Bi2O5Se (Cc) by r2SCAN+rVV10 -> energy above competing phases 26 meV/atom
FeP2O4F4 (C2) by r2SCAN+U -> largest atomic moment 3.37 μB, magnetisation 0.00 T, lead of parallel spins over the best other order -2 meV per magnetic atom
pyrite-type lead dioxide (Pa-3) by DFT (PBE) -> formation energy -0.7 eV per atom; vs experiment: PbO2 (P42/mnm): formation enthalpy -274.6 kJ/mol (298 K)
TiNiBaSeS2 (Cmcm), NM calculation by r2SCAN meta-GGA -> volume 21 Å³ per atom
SbS24I3 (R3m) by r2SCAN+D4 -> magnetic moment 0.0 μB per atom
LaCN2F (P2_1/m) by r2SCAN+rVV10 -> volume 13 Å³ per atom
Zn5Cu6Ir6Gd2 (R-3m) by r2SCAN meta-GGA -> density 12.72 g/cm³, cohesive energy 4.59 eV/atom, states at Fermi level 0.42 per eV per atom
ReNaO3 (R-3c) by r2SCAN meta-GGA -> volume 11 Å³ per atom
Ba4Sb2O (I4mm) by DD-r2SCANH with spin-orbit coupling -> excess of the least direct gap over the band gap by DD-r2SCANH 0.00 eV
MnNdGe3 (Cm) by r2SCAN meta-GGA (remark: 4f levels left out) -> calculated band gap 0.0 eV
SrLaCuH6 (Cm) by r2SCANh -> calculated least direct gap 0.89 eV, density 4.99 g/cm³
ZnBe2Nb2 (P4/mbm) by r2SCAN meta-GGA -> density 6.79 g/cm³, energy above competing phases 58 meV/atom, cohesive energy 4.55 eV/atom, states at Fermi level 0.49 per eV per atom
Be3SiB2 (Pn-3m) by DFT (PBE) -> bulk modulus 162 GPa
quartz-type BPO4 (P3121) by HSE06 hybrid DFT -> calculated least direct gap 9.47 eV, density 3.01 g/cm³, energy above competing phases 38 meV/atom; vs experiment: density 3.069 g/cm³ (high-pressure trigonal, quartz form, X-ray density)
demicheleite-(I) (bismuth sulfoiodide) by HSE06 hybrid DFT -> calculated band gap 2.4 eV; vs experiment: band gap 1.63 eV (band-edge photoluminescence peak at room temperature)
zirconium monoiodide (ZrI) (R-3m) by r2SCAN+D3 -> density 6.18 g/cm³, energy above competing phases 50 meV/atom, states at Fermi level 0.19 per eV per atom
cadmium germanium phosphide (CdGeP2) (Pna2_1) by HSE06 hybrid DFT -> calculated band gap 1.9 eV; vs experiment: CdGeP2 (I-42d): band gap 1.8 eV (0 K)
alpha-PbF2 (Pnma) by PBE0 -> calculated band gap 6.4 eV; vs experiment: PbF2 (cubic, Fm-3m): band gap 5.0 eV
Y2O5Te (P2_1) by DFT (PBE) -> magnetic moment 0.0 μB per atom
Ni4CuO5 (C2/m), element: Ni by PBEsol+U+V -> mean U by linear response 7.64 eV, mean V to the ligands by linear response 0.75 eV, d share of the valence-band top by PBEsol+U+V 16 %
Co3CuKO8 (C2/m) by r2SCAN+U (remark: the magnetic order is undecided) -> magnetic moment 0.1 μB per atom
Sn2Sr6NF (Fm-3m) by DFT (PBE) -> magnetic moment 0.0 μB per atom
barium zinc oxysulfide (BaZnOS) (Cmcm) by r2SCANh -> calculated band gap 3.4 eV; vs experiment: optical gap 3.9 eV (give or take 0.3, at an unstated temperature, by diffuse-reflectance spectroscopy)
Rh2MnV (Fm-3m) by r2SCAN meta-GGA -> states at Fermi level 0.71 per eV per atom
YEuN2 (P4/nmm) by r2SCAN meta-GGA -> shear modulus 89 GPa, Young's modulus 222 GPa
ScNiAs (P63/mmc), no spin by r2SCAN meta-GGA -> volume 16 Å³ per atom
PrFeSi2 (Cmcm) by DFT (PBE) -> shear modulus 80 GPa, Young's modulus 194 GPa
ZnRuBaSb2 (P4/nmm) by r2SCAN meta-GGA -> bulk modulus 54 GPa
W2Cr3O15 (C2) by r2SCAN meta-GGA -> magnetic moment 0.0 μB per atom
RbMn2CuP2 (I4/mmm) by r2SCAN meta-GGA -> largest atomic moment 3.92 μB, magnetisation 0.00 T, lead of parallel spins over the best other order -445.3 meV per magnetic atom
Li5CsO3 (Pmma) by DFT (PBE) -> density 2.93 g/cm³, energy above competing phases 134 meV/atom, cohesive energy 3.58 eV/atom
Ca3SiO (Pm-3m) by r2SCAN meta-GGA -> density 2.64 g/cm³, cohesive energy 4.39 eV/atom